intermetallic Y₃Pt₁₂Ga in P4/mmm, #123, neutral Va_Pt (site 3 of 5), 32-atom cell
functional: r²SCAN
electronic density of states near the Fermi level (within about 0.4 eV): 0.597 states/eV per atom

LT-HfMo₂O₈
functional: r²SCAN
theoretical density: 4.227 g cm⁻³
mean nearest-neighbour (NN) spacing: 1.783 Å
unit-cell parameter a: 5.869 Å
lattice parameter b: 7.300 Å
lattice constant c: 9.140 Å
average bond length from Hf to its 6 closest atoms: 2.056 Å
observed: a = 5.842, b = 7.282, c = 9.077 Å (295 K, time-of-flight neutron powder diffraction, on the paper's own axes)

manganese iron arsenide (MnFeAs) in P-62m, #189, (10-10) surface, 10.7 Å film
functional: HSE06
net magnetic moment μ: 2.04 μB/atom

intermetallic CoPd, slab cut parallel to the (0001) plane, about 8 Å thick ({111} on the underlying cubic axes), with Ag for the outermost Pd
functional: LDA
net magnetic moment μ: 0.81 μB/atom

Hf3S2Se2Te2 in C2, neutral S-on-Te antisite, 27-atom cell
functional: HSE06+D3(BJ)
calculated largest spacing between adjacent energy levels near the Fermi level: 1.020 eV
calculated highest occupied to lowest unoccupied eigenvalue gap: 1.020 eV

yttrium manganese silicide (YMn₄Si₂) in Cmmm, #65, (1 1 0) surface, 14.7 Å film
functional: LDA
calculated bandgap energy: 0.00 eV

In₃Ga₃Al₂P₂As₆ in C2, #5
functional: PET-OMat-S (machine-learned potential)
enthalpy of formation: -0.34 eV atom⁻¹

copper niobium antimonide (CuNb₂Sb₃) in P-4m2, #115
functional: mBEEF
electronic density of states near the Fermi level (within about 0.4 eV): 0.558 states/eV per atom

Ir in I4/mmm, #139, As_Ir, 1 in 36
functional: TM
electronic density of states near the Fermi level (within about 0.4 eV): 0.965 states/eV per atom

intermetallic MgCu₂ in P6₃/mmc, #194, Mn_Mg, 1 in 12
functional: PBEsol
electronic density of states near the Fermi level (within about 0.4 eV): 0.401 states/eV per atom
near-E_F spin polarization: -7.88 %
M_tot per cell: 4.293 Bohr magnetons
largest on-site spin moment: 3.954 Bohr magnetons

Rh3In in P63/mmc
functional: rSCAN
electronic density of states near the Fermi level (within about 0.4 eV): 0.921 states/eV per atom

copper fluoride (CuF₃) in Im-3, #204, Pt_Cu, 1 in 8
functional: PBEsol
electronic density of states near the Fermi level (within about 0.4 eV): 0.520 states/eV per atom

KGeF₃ in P2₁/m, #11, (0 1 0) surface, 11.2 Å film
functional: HSE06
E_vac − E_CBM: 1.36 eV

intermetallic ScHfIrRh in F-43m, #216, Ru_Rh, 1 in 8
functional: HSEsol
electronic density of states near the Fermi level (within about 0.4 eV): 0.498 states/eV per atom

Mg2In4Ga in P1, Si substituting for In (site 8 of 8), 1 in 16
functional: PBEsol
substitution energy E_sub: 0.68 eV

Mg₂Ga₂S₂Se₃ in P-3m1, #164
functional: r2SCAN+D3(BJ)
unit-cell parameter a: 3.813 Å
lattice constant c: 15.65 Å
theoretical density: 4.122 g cm⁻³
mean nearest-neighbour (NN) spacing: 2.386 Å
mean interlayer distance: 15.65 Å